With GGA-PBE, we obtain for α-tellurium dioxide (under biaxial strain of -0.8% in the (001) plane) an energy relative to the unstrained cell of 0.664 meV/atom and a mean in-plane stress, positive in tension of -0.566 GPa.
With Stillinger-Weber (force field), we obtain for Hg2S3SeZn2 (P3m1, #156) (remark: without LO-TO splitting) a highest zone-center phonon frequency of 447 cm⁻¹.
With optB88-vdW, we obtain for intermetallic CoPt2Ni (Pmmm, #47) a density of states within about 0.2 eV of the Fermi level of 1.227 states/eV per atom, a mean Fermi velocity of 2.982 10⁵ m/s, a spin polarisation near the Fermi level of -52.98 % and a largest spin moment on one atom of 1.890 μB.
With DFT-LDA, we obtain for a sheet of InGaSe2 (+1.6% uniaxial strain in its plane, at right angles to a shortest lattice vector, other dimensions held) (remark: doubtful) an electron affinity of 4.92 eV.
With DFT-LDA, we obtain for Hf2TaS5Se (Cm) (+3% biaxial strain in the (001) plane) a calculated band gap of 0.00 eV.
Calculations on HgSTe4 (Pmmn, #59) with MACE-MPA-0 (machine-learned potential) (remark: without LO-TO splitting) yield a highest zone-center phonon frequency of 205 cm⁻¹.
Calculations on MnCoPd3Ni3 (P4mm) (+2% uniaxial strain along [001]) with GGA-PBE yield a volume of 13.1 Å³ per atom.
Calculations on La3YO6 (Pm) with GGA-PBE yield a formation energy of -3.46 eV per atom.
With GGA-PBEsol, we obtain for Ge3N8Sn3 (R-3m, #166) a density of 7.008 g/cm³, a mean distance to the nearest neighbour of 1.979 Å, a lattice constant a of 6.130 Å, a lattice constant c of 14.99 Å and a mean distance from the Sn site to its 6 nearest neighbours of 2.157 Å.
Calculations on HgSSeZn (R3m, #160) (under biaxial strain of +1% in the (0001) plane) with Stillinger-Weber (force field) yield a volume of 24.1 Å³ per atom.
With DFT-LDA, we obtain for In2AlSb3 (indium aluminum antimonide) (P3m1, #156) (uniaxially strained by -1% along [11-20]) a lattice constant a of 4.470 Å, a lattice constant c of 10.93 Å, a density of 5.497 g/cm³, a mean distance to the nearest neighbour of 2.701 Å, a shortest distance from In to its first shell of neighbours of 2.751 Å and a longest distance from In to its first shell of neighbours of 2.784 Å.
With r²SCAN, we obtain for InScO3 (indium scandium oxide) (P3m1, #156) (under biaxial strain of +2.4% in the (11-20) plane) a calculated smallest direct gap of 2.584 eV.
Calculations on Al2In3N4Sb (Cm, #8) with PET-OMAD-S (machine-learned potential) yield a volume of 16.0 Å³ per atom.
With GGA-PBEsol, we obtain for Cs2TaNbO6 (cesium tantalum niobium oxide) (P4/mmm, #123) a calculated band gap of 1.34 eV.
Calculations on CdO6Rb2SSe (R-3m, #166) (0% unlike-species pairs, R-3m ordering) with GGA-PBEsol yield an energy relative to the R3m order of 1.815 meV/atom.
With DFT-LDA, we obtain for silicon carbide (C2/c, #15) (remark: doubtful: the cells may differ in a second way, such as a distortion that only some of them made, so their differences needn't come from the stated change) a density of states within about 0.2 eV of the Fermi level of 0.098 states/eV per atom.
Calculations on intermetallic CoAgGa (P3m1, #156) (magnetic moments reversed on every other (10-10) plane) with GGA-PBE yield a density of states within about 0.4 eV of the Fermi level of 0.936 states/eV per atom, a largest spin moment on one atom of 1.044 μB and an energy relative to the ferromagnetic start of 59.38 meV per Co atom.
With GGA-PBE, we obtain for monoclinic gallium(III) oxide (uniaxially strained by +3% along [010], zero transverse strain) a calculated smallest direct gap of 1.706 eV. When unstrained Ga2O3 (β, C2/m) is measured, the smallest direct gap is 4.9 eV (ARPES).
With PET-OMat-S (machine-learned potential), we obtain for intermetallic MgLuIn3Al3 (P-4m2, #115) (remark: without LO-TO splitting) a highest zone-center phonon frequency of 226 cm⁻¹.
With GGA-PBE, we obtain for Be2ClN2Y (P-6m2, #187) (under biaxial strain of +0.8% in the (0001) plane) a lattice constant a of 3.149 Å, a lattice constant c of 8.424 Å, a density of 3.911 g/cm³, a mean distance to the nearest neighbour of 2.023 Å, a shortest distance from Y to its first shell of neighbours of 2.381 Å and a longest distance from Y to its first shell of neighbours of 2.381 Å.
With PBE+U, we obtain for MgScV3O8 (Cc) a largest spin moment on one atom of 1.840 μB.
With RPBE, we obtain for epsilon-triiron nitride a density of states within about 0.2 eV of the Fermi level of 0.756 states/eV per atom, a spin polarisation near the Fermi level of -50.52 % and a largest spin moment on one atom of 2.127 μB. Experimentally, it has an ordered moment of 2 μB (powder, for Fe, SQUID magnetometry).
Calculations on Mn3TeO6 (R-3) (-1% biaxial strain in the (0001) plane) with GGA-PBE (remark: not the ground state) yield a lattice constant a of 8.849 Å, a lattice constant c of 10.96 Å, a density of 5.204 g/cm³, a mean distance to the nearest neighbour of 2.009 Å, a shortest distance from O to its first shell of neighbours of 1.966 Å and a longest distance from O to its first shell of neighbours of 2.245 Å. Measurements on unstrained Mn3TeO6 (Mg3TeO6 type, R-3) find a density of 5.31 g/cm³ (X-ray density). Measurements on unstrained Mn3TeO6 (trigonal corundum-related, Mg3TeO6 type, R-3) find a = 8.868, c = 10.673 Å (300 K, powder diffraction).
Calculations on AuCuMg2Si2 (gold copper magnesium silicide) (F222, #22) with GGA-PBEsol yield a formation energy of -0.04 eV per atom.